Li2AgAl (F-43m) / PBEsol / incompressibility 56 GPa
GeSi2N4 (Pm), -0.75% (100) biaxial strain / MACE-MPA-0 (machine-learned potential) / volume per atom 11.1 A^3/atom
InGaO3 (R3c), +1.6% biaxial strain in the (0001) plane / r2SCAN / volume per atom 11.2 A^3/atom; vs measured: unstrained InGaO3 (P63/mmc): volume 11.42 Å³/atom (diffraction)
TaZr2SnSe3S5 (P3m1) / rVV10 / computed bandgap 0.00 eV
ZrNbCN (P4/mmm) / PBEsol / electronic density of states near the Fermi level (within about 0.2 eV) 0.359 states/eV per atom / Fermi velocity averaged over the Fermi surface 7.824 10⁵ m/s
TiVO4 (I-4m2) / LDA / magnetic moment 0.16 μB per atom
HfNbCN (R3m), ε_[0001] = -1%, uniaxial / PET-MAD-S 1.6 (machine-learned potential) / energy relative to the unstrained structure 1.189 meV atom⁻¹ / uniaxial stress σ (positive in tension) -3.310 GPa
thortveitite-type Lu2Si2O7, under biaxial strain of +3% in the (001) plane, other dimensions fixed / SevenNet-l3i5 (machine-learned potential) / energy relative to the unstrained structure 23.38 meV atom⁻¹ / mean in-plane stress σ∥ (positive = tensile) 9.209 GPa
Ba2BiTaO6 (Pmm2) / LDA / computed lowest direct band-gap energy E_dir 2.252 eV; vs measured: Ba2BiTaO6 (R-3): band gap 3.2 eV (film, 40 nm, optical absorption)
CsKO (F-43m), -0.8% (111) biaxial strain / PBE / volume per atom 27.6 A^3/atom
bcc Au / LDA (remark: doubtful) / mass per unit volume 19.34 g cm⁻³ / mean nearest-neighbour distance 2.801 Å / average nearest-neighbor distance at the 8-coordinate Au site 2.801 Å; vs measured: Au (Fm-3m): density 19.3 g/cm³ (pure)
CaCO3 (Pnma) / PBE / volume per atom 12.9 A^3/atom; vs measured: volume 11.36 Å³/atom (diffraction)
AgF (Pm-3m), -1% (001) biaxial strain / SCAN / volume per atom 13.0 A^3/atom; vs measured: unstrained AgF (Fm-3m): volume 14.89 Å³/atom (diffraction)
Nb2ZrSiO8 (Pmm2) / PBEsol / E_form -2.58 eV/atom
Nb3ReS4Se4 (P3m1) / GFN1-xTB (tight binding) (remark: doubtful: it relaxed to a cell whose proportions differ from the given one's by over 8%) / volume per atom 17.0 A^3/atom
Ba3P (P63/mcm), P = 6 GPa / LDA (remark: doubtful) / electronic density of states near the Fermi level (within about 0.2 eV) 0.765 states/eV per atom
ordered W0.5Mo0.5Te2, 2D sheet, +2% equibiaxial in-plane strain / HSE06@PBE / computed lowest direct band-gap energy E_dir 1.449 eV
RePdAgIn (F-43m) / PBEsol / volume per atom 16.5 A^3/atom
Ti3Nb3C4 (P-3m1) / vdW-DF (remark: doubtful: it includes the strain energy of another functional's geometry) / E_form -0.61 eV/atom
Al3PAs2 (Imm2) / SevenNet-0 (machine-learned potential) / volume per atom 22.6 A^3/atom
NiTe (R-3m) / PBE (remark: doubtful: it includes the strain energy of another functional's geometry) / E_form -0.13 eV/atom; vs measured: NiTe (NiAs type, P63/mmc): formation enthalpy -37.6 kJ/mol (298 K)
TiO2 (P6222) / PBE+D2 (remark: doubtful: it includes the strain energy of another functional's geometry) / E_form -2.99 eV/atom; vs measured: TiO2 (phase not stated): formation enthalpy -224.6 kcal/mol
Ni2ZnC (Fm-3m) / PET-OMat-S (machine-learned potential) / volume per atom 10.2 A^3/atom
Ca2InTaO6 (I4/m) / MACE-MPA-0 (machine-learned potential) / lowest optical phonon frequency at Γ (imaginary shown as negative) -162.8 1/cm